DFT results

compound & space group & case & method & calculated band gap [eV] & measured \\
\hline
SnZr$_{2}$S$_{2}$Se$_{4}$ & C2 & on the lattice of SnPt2S2Se4 & optB86b-vdW & 0.00 & - \\
ScInPbBr6 & P312 & - & HSE06 & 3.70 & - \\
Li$_{2}$AgAsS$_{4}$ & I$\bar{4}$2m & +1.5% biaxial strain in the (100) plane & HSE03+SOC & 2.30 & - \\
Co$_{2}$CuIn intermetallic & P4/mmm & - & HSE06 & 0.00 & - \\
ordered Ca$_{2}$CdSb$_{0.5}$As$_{0.5}$Bi & Cm & on the lattice of Ca4Zn2SbAsBi2 & evGW0@r2SCAN & 0.92 & - \\
ZrPtSn & F-43m & - & GLLB-SC & 1.23 & - \\
Te$_{2}$SbAsI$_{2}$ & Pm & - & DD-PBE0 & 1.13 & - \\
Sn2Ge2Se3Te & Pm & +1.5% uniaxial strain along [010] & r2SCAN+rVV10 & 0.74 & - \\
NaZn2GaO4 & I-42m & +2% biaxial strain in the (110) plane & HSE06 & 3.30 & - \\
Nb$_{3}$VCN$_{2}$ & Immm & - & HSE06 & 0.00 & - \\
ScSe (scandium monoselenide) & P$\bar{6}$m2 & - & HSE06 & 0.00 & - \\
BaCa$_{4}$Cd intermetallic & P4/mmm & +3% biaxial strain in the (001) plane, other dimensions held & r2SCAN & 0.00 & - \\
lead tin mercury selenide Pb$_{2}$Sn$_{2}$HgSe$_{5}$ & Cm & - & HSE06 & 0.83 & - \\
ordered Ge$_{0.5}$Si$_{0.5}$C & P$\bar{6}$m2 & at 4.5 GPa & HSE06+D3(BJ) & 1.90 & - \\
BiSeO & I4/mmm & - & r2SCAN0 & 1.91 & - \\
ordered Hg$_{0.5}$Zn$_{0.5}$SnBi$_{2}$ & I$\bar{4}$ & - & mBEEF & 0.00 & - \\
MnP-type rhodium monoarsenide & - & - & HSE06 & 0.00 & band gap 0 eV (B31, a metal, no gap) \\
Ta$_{2}$WZn intermetallic & P4/mmm & - & r2SCAN+SOC & 0.00 & - \\
Mg3GaO & Pm-3m & - & HSE06 & 0.00 & - \\
lutetium niobium oxide Lu$_{3}$NbO$_{7}$ & Cmcm & on the lattice of La3NbO7 & PBEsol & 2.68 & unstrained Lu3NbO7 (alloy, Fm-3m): band gap 3.8 eV (absorption edge in optical transmission) \\
Ti$_{2}$AlSiGe & Imm2 & - & r2SCAN+SOC & 0.00 & - \\
Sn3TeSeI2 & Cm & - & HSE06 & 1.07 & - \\
Ta$_{2}$Pb intermetallic & I4/mmm & - & HSEsol & 0.00 & - \\
calcium magnesium hydride CaMg$_{2}$H$_{6}$ & P4/mmm & +2.4% biaxial strain in the (110) plane & HSE06 & 3.47 & - \\
sodium cadmium iridium hydride NaCdIrH$_{6}$ & F$\bar{4}$3m & - & HSE06 & 4.57 & - \\
Mg2STe & R3m & - & HSE06 & 2.38 & - \\
beryllium magnesium selenide BeMg$_{4}$Se$_{5}$ & I$\bar{4}$ & on the lattice of BeCd4Se5 & HSE06 & 3.40 & - \\
calcium tin telluride CaSnTe$_{2}$ & R$\bar{3}$m & - & evGW0@r2SCAN & 1.62 & - \\
ordered ZnS$_{0.5}$Te$_{0.5}$ & R3m & - & HSE06 & 1.27 & ZnS0.5Te0.5 (alloy): band gap 2.36 eV \\
ordered AlTe$_{0.5}$Se$_{0.5}$ & R3m & on the lattice of Ga2TeSe & HSE06+D3(BJ) & 1.51 & - \\
tetragonal SiS2 & I-42d & - & HSE12s & 4.28 & - \\
Pb$_{3}$Sn$_{2}$SeTe$_{4}$ & R$\bar{3}$m & +0.8% biaxial strain in the (11-20) plane & PBEsol & 0.15 & - \\